wurtzite GaN (space group P63mc) by PET-MAD-S 1.6 (machine-learned potential) => elastic tensor component C44 93.65 GPa, Poisson's ratio (Hill) 0.257, theoretical Vickers hardness (H_v, empirical model) 16.52 GPa, longitudinal sound speed in the polycrystalline material 7.398 km s⁻¹, polycrystalline transverse sound velocity 4.231 km s⁻¹, θ_D from elastic constants 622.4 K [experiment: C44 105 GPa (298 K), Poisson's ratio 0.183 (298 K), Vickers hardness 12 GPa, longitudinal speed of sound 8 km/s (wurtzite), transverse speed of sound 4.44 km/s (from the single-crystal elastic constants), Debye temperature 600 K (298 K)]
B6N5P (space group #146) by PET-OMat-S (machine-learned potential) => bulk modulus B_0 301 GPa